LiFeVO$_4$ (Imma); a search for hops corrected in HSE06 (with a learned potential, which alone relaxed some or all structures); HSE06 hybrid-functional diffusion barrier of lithium vacancies along the easiest route: 0.14 eV
La2AgSbO6 (P21/c); HSE06; calculated min. direct gap: 3.51 eV; calculated SOC-corrected band gap: 3.47 eV
YbAlV$_2$O$_8$ (C2/m); HSE06; calculated min. direct gap: 4.22 eV; ρ: 4.75 g cm⁻³; formation energy with respect to competing phases: 40 meV atom⁻¹
Au$_2$InGe$_3$As (Pmma); r²SCAN; shear modulus: 31 GPa; Young's modulus (Y): 82 GPa
anti-CdI2-type Ti$_2$O; r²SCAN; shear modulus: 121 GPa; Young's modulus (Y): 302 GPa
NaIrSeS (P3m1); r²SCAN+rVV10; shear modulus: 41 GPa; Young's modulus (Y): 105 GPa
YbZrS$_3$ (R$\bar{3}$); r²SCAN+rVV10; net magnetic moment μ: 0.00 μB/atom
La6Rh5 (P-31m); LDA; shear modulus: 25 GPa; Young's modulus (Y): 68 GPa
Re5Al8 (I4/mmm); r²SCAN; formation enthalpy: -0.31 eV/atom
AgZnAlTe3 (C2221); a search for surface states (r²SCAN+rVV10) (remark: may differ on a face or cut of like energy); calculated part of the energy gap E$_g$ taken up by surface states: 0.00 eV; calculated intrusion of filled surface bands into the bulk gap: 0.00 eV; calculated energy depth to which empty surface states extend into the bandgap: 0.00 eV
Pt$_8$GaAs (P4/m), (201) slab; r²SCAN+rVV10; surface energy σ: 1.32 J/m²
LuCu$_2$O$_4$ (I4$_1$/a), (211) slab; r²SCAN+U+rVV10; surface energy σ: 1.60 J/m²
Ba12H5I12F7 (P222); HSE06; net magnetic moment μ: 0.00 μB/atom
InAlP$_2$ (I$\bar{4}$2d); r²SCAN; V/N: 22.9 Å3/atom
Li$_2$SrSiO$_4$ (I$\bar{4}$2m); r²SCAN; ρ: 3.61 g cm⁻³; formation energy with respect to competing phases: 9 meV atom⁻¹; cohesive energy E$_c$: 5.50 eV/atom
Zn5O4F2 (Pmn21); r²SCAN; r2SCAN-calculated ε$_{inf}$: 3.80
W$_{28}$Mo$_3$N$_{48}$ (P31m); r²SCAN; ρ: 11.70 g cm⁻³; formation energy with respect to competing phases: 82 meV atom⁻¹; cohesive energy E$_c$: 6.42 eV/atom; DOS(E$_F$): 0.21 per eV per atom
ScMgPt$_2$ (Fm$\bar{3}$m), (211) slab; r²SCAN; surface energy σ: 1.46 J/m²
Cs$_2$LuYSi$_2$S$_8$ (P1); an estimate of Ce³⁺'s light (PBEsol ΔSCF and a learned potential's force constants, scaled to measurement); estimated Ce³⁺ 5d–4f photoluminescence (PL) energy: 2.63 eV
KTh2(PO4)3 (C2/c), (20-1) surface; r²SCAN; E$_{vac}$ − E$_{VBM}$: 7.24 eV
AgHfF6 (C2/m); HSE06; calculated band-gap energy: 2.87 eV
KGe$_3$P$_3$ (C2/m); r²SCAN+rVV10; shear modulus: 16 GPa; Young's modulus (Y): 40 GPa
BaNb$_2$O$_4$ (P2$_1$2$_1$2$_1$), hydrogen interstitial; a hydrogen-like model (on r²SCAN's band mass) (remark: a hydrogen-like estimate); acceptor level above the VBM: 0.04 eV; deepest defect energy level (above the VBM or below the CBM, whichever is closer): 0.04 eV
WReON$_3$H$_2$ (Pm); HSE06; calculated min. direct gap: 2.89 eV
Li$_2$Pd$_2$Se (Pn$\bar{3}$m); r²SCAN; ρ: 5.66 g cm⁻³; formation energy with respect to competing phases: 334 meV atom⁻¹; cohesive energy E$_c$: 3.30 eV/atom
Lu$_2$TiTa$_2$Si$_4$ (P2$_1$); r²SCAN; compression modulus: 151 GPa
Ca$_3$WO$_6$ (P2$_1$/c); fully quasi-harmonic phonons in HSE06 (with r²SCAN's k-mesh correction); directionally averaged coefficient of linear thermal expansion at room temperature from HSE06 within the full quasiharmonic approximation: 10.3 ppm/K
Fe$_3$Rh$_2$Ga (P4/mmm); r²SCAN; formation enthalpy: -0.37 eV/atom
Zr$_3$TiIn$_4$Si$_6$Te$_2$ (Amm2); r²SCAN+rVV10; formation enthalpy: -0.56 eV/atom
KNaAgSbS4 (I-4), (101) surface; r²SCAN+rVV10; surface energy σ: 0.35 J/m²
orthorhombic PtSi, (011) slab, slab: large; the study of adsorption in BEEF-vdW (on RPBE's structures); Bayesian error estimate σ for the adsorption energy of oxygen (BEEF-vdW): 0.28 eV; σ(E$_{ads}$) of CO from the BEEF-vdW ensemble: 0.15 eV; σ$_{BEEF}$-vdW(ΔE$_{ads}$(O) − ΔE$_{ads}$(CO)): 0.33 eV
Er$_3$CoI$_3$ (P2$_1$/m), neutral iodine vacancy; r²SCAN+rVV10 (remark: 4f moments left out); change in net magnetic moment per vacancy: 0.69 μB